Computed values

GeSi₃O₈ [C2/m], (010) plane strained biaxially by +2% | DFT (PBE) | reciprocal of the direction-averaged inverse hole effective mass: 1.404 m₀ | total energy per atom referenced to zero strain: 7.766 meV/atom | average in-plane stress (tensile positive): 7.072 GPa
CdZnS₂ [P4̄m2] | DFT (PBE) | unit cell dimension a: 4.000 angstrom | cell length c: 5.746 angstrom | density: 4.370 g/cm3 | mean nearest-neighbor separation: 2.422 angstrom | minimum distance from Zn to its nearest neighbors: 2.380 angstrom | d_max from Zn to its first coordination shell: 2.380 angstrom
BaLaCrO4 [Cmcm] | r2SCAN meta-GGA | largest on-site spin moment: 2.770 μB
K₆PAs [P6̄m2] | PET-OMat-S (machine-learned potential) | bulk modulus B0: 13 GPa
Sb₂RuFeO₆ [Pmm2] | DFT (PBEsol) (remark: doubtful) | density: 6.468 g/cm3 | mean nearest-neighbor separation: 1.952 angstrom | unit cell dimension a: 3.674 angstrom | cell length b: 7.459 angstrom | cell length c: 4.651 angstrom | average nearest-neighbor distance at the 8-coordinate Sb site: 2.494 angstrom
PtPdSi₂ [P2₁/m] | rev-vdW-DF2 (remark: doubtful: it includes the strain energy of another functional's geometry) | ΔHf: -0.59 eV/atom
NaGaI₄, 2D sheet, with the lattice vectors of NaAlI₄ | DFT (PBE) | CBM depth below vacuum: 5.11 eV
dicobalt germanide [Pnma], (010) plane strained biaxially by +1% | DFT (PBEsol) | magnetic moment: 0.27 μB/atom
face-centered cubic silver | RPBE | elastic stiffness constant C44: 35.27 GPa | Voigt-Reuss-Hill Poisson ratio ν_VRH: 0.357 | polycrystalline P-wave velocity: 3.315 km s⁻¹ | shear sound speed (polycrystalline): 1.561 km s⁻¹ | Debye temperature from elastic constants: 197.3 K; vs experiment: C44 45.4 GPa (cubic, 298 K), Poisson's ratio 0.37 (polycrystal, 295 K), longitudinal speed of sound 3.6 km/s (isotropic), transverse speed of sound 1.59 km/s (polycrystal, 293 K), Debye temperature 225 K (compiled low-temperature limit)
CdZnGa₄O₈ [F4̄3m] | PBE0@PBE | theoretical electronic band gap: 4.34 eV
sodium hexafluoroantimonate [Fm3̄m], under uniaxial strain of +1.6% in the [110] direction, other dimensions fixed | PBE0@PBE | theoretical Eg (direct): 8.193 eV
AgCuSn₂ [P3m1] | MACE-MPA-0 (machine-learned potential) | elastic stiffness constant C11: 56.82 GPa | elastic stiffness constant C12: 51.23 GPa | elastic stiffness constant C13: 50.45 GPa | elastic stiffness constant C33: 63.98 GPa | elastic stiffness constant C44: -5.33 GPa
Cu₃Co [Fm3̄m] | DFT (PBEsol) (remark: not the ground state) | magnetic moment: 0.34 μB/atom
Zr₂TiPtSi₄ [Pm] | r2SCAN meta-GGA | near-Fermi-level density of states (DOS, window half-width ≈ 0.2 eV): 0.379 states/eV per atom
MgCu2SnTe4 [I-4], -1.5% uniaxial strain along [001] | DFT (PBEsol) | mean transverse normal strain: 0.592 %
rutile-type ruthenium dioxide | GFN1-xTB (tight binding) (remark: without LO-TO splitting) | top zone-centre optical mode: 528 1/cm; vs experiment: highest zone-centre phonon 716 cm⁻¹ (rutile, single crystal, B2g, highest of Raman-active modes only, Raman scattering)
PbTaAsO₆ [P312] | DFT (PBE) | density: 7.258 g/cm3 | mean nearest-neighbor separation: 1.973 angstrom | unit cell dimension a: 5.213 angstrom | cell length c: 5.434 angstrom | average nearest-neighbor distance at the 6-coordinate Ta site: 2.006 angstrom
NaCuH₂Se₂ [Pccm], with the lattice vectors of NaCuH₂S₂ | DFT (PBE) | theoretical Eg (direct): 1.368 eV
HInO₂ [Pmn2₁] | DFT-LDA | unit cell dimension a: 3.261 angstrom | cell length b: 4.497 angstrom | cell length c: 5.239 angstrom | density: 6.389 g/cm3 | mean nearest-neighbor separation: 1.433 angstrom | shortest interatomic distance involving In: 2.152 angstrom; vs experiment: a = 3.27, b = 4.56, c = 5.26 Å (diffraction, on the paper's own axes), density 6.25 g/cm³ (X-ray density)
MgAuAl [F4̄3m] | DFT (PBEsol) | near-Fermi-level density of states (DOS, window half-width ≈ 0.2 eV): 0.409 states/eV per atom | average band velocity magnitude at EF: 10.07 10⁵ m/s
NaCuSc₂Te₄ [P4/mmm] | PET-OMAD-S (machine-learned potential) | bulk modulus B0: 56 GPa
cubic barium chloride [Fm3̄m], +0.5% uniaxial strain parallel to [001] | GW (G₀W₀@PBE) | theoretical Eg (direct): 7.952 eV
Ti₃VC₂N₂ [R3m], (0001) plane strained biaxially by -4.5% | PET-MAD-S 1.6 (machine-learned potential) | volume per atom: 9.1 Å³ per atom
CoNi₄Si₁₀ [I4/mmm], -2% uniaxial strain parallel to [100] | SevenNet-l3i5 (machine-learned potential) | total energy per atom referenced to zero strain: 1.121 meV/atom | uniaxial stress (tension positive): -1.312 GPa